* TiAgPt2 (space group P4/mmm): PET-OMat-S (machine-learned potential) E_form -0.5 eV/atom
* NiAgCu2 (space group P4/mmm): PBE E_form 0.1 eV/atom
* SnSi4C3Ge2 (space group P3m1): LDA (remark: doubtful: it includes the strain energy of another functional's geometry) E_form 0.1 eV/atom
* Sm4V4Pd8C (space group P4/mmm): PBE E_form -0.2 eV/atom
* GaY5N6 (space group Cm): PET-MAD-S 1.6 (machine-learned potential) E_form -1.6 eV/atom
* PdNi7Si8 (space group Cm): MACE-MPA-0 (machine-learned potential) E_form -0.5 eV/atom
* Hf3O (space group P312): MACE-MPA-0 (machine-learned potential) E_form -1.4 eV/atom
* Pb2SbVO6 (space group Amm2): PBEsol (remark: doubtful: the run may have ended in a false, metastable or unconverged electronic or spin state) E_form -1.6 eV/atom
* 1T-zirconium(IV) telluride (space group P-3m1): r2SCAN (remark: doubtful: it includes the strain energy of another functional's geometry) E_form -1.1 eV/atom [measured: formation enthalpy = -294.1 kJ/mol (powder, 298.15 K, fluorine combustion calorimetry)]
* Sn3C2Ge (space group P3m1): PET-OMat-S (machine-learned potential) (remark: doubtful: it includes the strain energy of another functional's geometry) E_form 0.7 eV/atom
* TaNiSi (space group F-43m): LAK E_form -0.3 eV/atom
* lithium metagallate (LiGaO2) (space group P4_12_12): r2SCAN (remark: doubtful: it includes the strain energy of another functional's geometry) E_form -2.2 eV/atom
* MoPtTe4 (space group P-6m2): LDA E_form -0.2 eV/atom
* Y4Pd4InBi (space group P4/m): PET-OMAD-S (machine-learned potential) E_form -0.9 eV/atom
* KNa2SbI6 (space group P4/m): PBE E_form -0.9 eV/atom
* CuPb4Se4S4 (space group R3m): LDA (remark: doubtful: it includes the strain energy of another functional's geometry) E_form -0.1 eV/atom
* YCoGa (space group Pnma): PBE E_form -0.5 eV/atom
* LaCo9In2 (space group P4/mbm): PBE E_form 0.0 eV/atom
* HfMo3N4 (space group P-3m1): r2SCAN (remark: doubtful: it includes the strain energy of another functional's geometry) E_form -0.7 eV/atom
* ScInN2 (space group R-3m): LDA E_form -1.2 eV/atom
* CoHf2 (space group Fm-3m): SevenNet-0 (machine-learned potential) E_form -0.1 eV/atom
* TaSiC2 (space group P63mc): PBE E_form 0.1 eV/atom
* Ti2Ga (space group P6_3/mmc): LDA (remark: doubtful: it includes the strain energy of another functional's geometry) E_form -0.5 eV/atom [measured: formation enthalpy = -117 kJ/mol (give or take 0.015, by high-temperature direct synthesis calorimetry)]
* Hg4SSeTe2 (space group Pm): MACE-MPA-0 (machine-learned potential) E_form -0.2 eV/atom
* BaPbSn2O6 (space group Amm2): PBEsol E_form -1.9 eV/atom
* MgHgBi (space group F-43m): r2SCAN+D3(BJ) E_form 0.0 eV/atom
* Tl4Ga4SSe7 (space group P3m1): vdW-DF-cx (remark: doubtful: it includes the strain energy of another functional's geometry) E_form -0.3 eV/atom
* PbFe2ZrO6 (space group R3): PBEsol E_form -1.9 eV/atom
* WTi3O8 (space group Cmmm): r2SCAN (remark: doubtful: it includes the strain energy of another functional's geometry) E_form -3.0 eV/atom
* AuPd2Ge (space group Fm-3m): PBEsol E_form -0.2 eV/atom
* YScN2 (space group Cm): LAK (remark: doubtful: it includes the strain energy of another functional's geometry) E_form -1.9 eV/atom
* Al4HfZrC5 (space group R3m): PBEsol E_form -0.4 eV/atom